Calculations on Zr3TaC2N2 [R-3m] (-3% biaxial strain parallel to (0001)) with PET-OMat-S (machine-learned potential) yield a volume of 11.7 Å³ per atom.
With DFT (r2SCAN), we obtain for ReB3 [R-3m] a volume of 9.1 Å³ per atom.
With SevenNet-0+D3(BJ) (machine-learned potential), we obtain for TeOF2 [Pca21] a volume of 16.2 Å³ per atom. In experiments on TeOF2 (P21), the volume is 15.07 Å³/atom (diffraction).
With r2SCAN+D3(BJ), we obtain for ordered HgTeSe1.5S0.5 [Cm] (-1.5% biaxial strain parallel to (001)) a volume of 26.3 Å³ per atom.
With BLYP, we obtain for rock-salt CdS [Fm-3m] a volume of 22.1 Å³ per atom. Measurements on CdS (F-43m) find a volume of 24.81 Å³/atom (diffraction).
Calculations on Mg3Rh2Ni [Cmmm] with DFT (LDA) yield a volume of 13.9 Å³ per atom.
With DFT (LDA), we obtain for Ti3Pt3Ge2C [I-4m2] a volume of 15.9 Å³ per atom.
Calculations on Sn6SiO8 [F-43m] (at 7.5 GPa) with hybrid DFT (HSE06) yield a volume of 16.4 Å³ per atom. When Sn6SiO8 (P63mc) at ambient pressure is measured, the volume is 18.77 Å³/atom (diffraction).
Calculations on α-SnSe [Pnma] with DFT (LDA) yield a volume of 25.3 Å³ per atom. Experimentally, SnSe (Fm-3m) has a volume of 27.27 Å³/atom (diffraction).
With DFT-PBEsol, we obtain for CrB-type SrSi [Cmcm] a volume of 26.8 Å³ per atom. When it is measured, the volume is 27.64 Å³/atom (diffraction).
With DFT (LDA), we obtain for TiMo5Ge2 [P-4m2] a volume of 14.4 Å³ per atom.
Calculations on Hf4NbMoC6 [C2/m] with DFT (r2SCAN) yield a volume of 11.9 Å³ per atom.
Calculations on AgCuSb [F-43m] (-3% biaxial strain parallel to (001)) with DFT (r2SCAN) yield a volume of 19.1 Å³ per atom.
Calculations on PbSn3S4 [Cmmm] with vdW-DF3-opt2 yield a volume of 24.9 Å³ per atom.
With DFT (r2SCAN), we obtain for ordered Hg0.5Zn0.5SnBi2 [I-4] a volume of 36.6 Å³ per atom.
With DFT-PBEsol, we obtain for ordered In0.4Ga0.6P [I-4m2] a volume of 22.1 Å³ per atom.
With r2SCAN-L, we obtain for Co3N [P-6m2] a volume of 9.4 Å³ per atom.
Calculations on La4LuSc3O12 [P-1] with PET-OMAD-S+D3(BJ) (machine-learned potential) yield a volume of 13.4 Å³ per atom.
With r2SCAN+SOC, we obtain for ZrSi2-type HfSi2 a volume of 16.2 Å³ per atom. Measurements on it find a volume of 16.23 Å³/atom (diffraction).
Calculations on Ga3AsSb2 [P3m1] (at 4 GPa) with r2SCAN+SOC yield a volume of 25.2 Å³ per atom.
Calculations on Mg2CdO3 [Immm] with optB88-vdW yield a volume of 10.9 Å³ per atom.
With r2SCAN+SOC, we obtain for ordered PtAl0.75Ga0.25Ge [P-43m] a volume of 17.3 Å³ per atom.
Calculations on Zn2Si [P-3m1] with rSCAN yield a volume of 14.4 Å³ per atom.
Calculations on Ga3AlSb4 [Cm] with MACE-MPA-0 (machine-learned potential) yield a volume of 30.3 Å³ per atom.